AlSe (space group #12)
functional: HSE06@PBE
calculated smallest direct gap: 2.817 eV

SiO<sub>2</sub> (space group #9)
functional: HSE06@PBE
calculated smallest direct gap: 7.355 eV
measured: SiO2 (P42/mnm): optical gap = 8.75 eV (single crystal, 290 K, optical absorption threshold)

TiSiC2 (space group P63mc)
functional: HSE06
calculated smallest direct gap: 2.046 eV

Au<sub>4</sub>N<sub>3</sub>F<sub>3</sub>(1 0 0) surface (space group #5), 13.4 Å film
functional: RPBE+D3
calculated smallest direct gap: 0.180 eV

ordered Sn<sub>0.5</sub>Ge<sub>0.5</sub>(1 1 0) surface (space group #216), 4.3 Å film, hydrogen-capped
functional: HSE06
calculated smallest direct gap: 2.580 eV

ZrO<sub>2</sub>, (100) film, about 9 Å thick
functional: HSE03
calculated smallest direct gap: 4.255 eV

CdCl2-type MgCl<sub>2</sub>, sheet, 1 layer
functional: r²SCAN
calculated smallest direct gap: 7.005 eV
measured: bulk MgCl2 (R-3m): band gap = 9.2 eV

ordered Ga<sub>0.75</sub>Al<sub>0.25</sub>As(0 1 0) surface (space group #8), 8.1 Å film
functional: GGA-PBEsol
calculated smallest direct gap: 1.490 eV
measured: Ga0.75Al0.25As (alloy, F-43m): band gap = 1.81 eV (film, 300 K, direct, reflectivity)

SnGeSi(0 1 0) surface (space group #8), 8.3 Å film, hydrogen-capped
functional: GGA-PBEsol
calculated smallest direct gap: 1.168 eV

ordered Mg<sub>0.5</sub>Cd<sub>0.5</sub>Te(1 1 0) surface (space group #122), 4.6 Å film
functional: HSE06@PBE
calculated smallest direct gap: 3.111 eV

Ga3Te2Se (space group Cm)
functional: PBE0@PBE
calculated smallest direct gap: 1.898 eV
measured: Ga3Te2Se (alloy, C2/m): band gap = 1.78 eV (nanostructure, room-temperature photoluminescence)

Na<sub>3</sub>AsS<sub>4</sub> (space group #217)
functional: HSE06@PBE
calculated smallest direct gap: 2.522 eV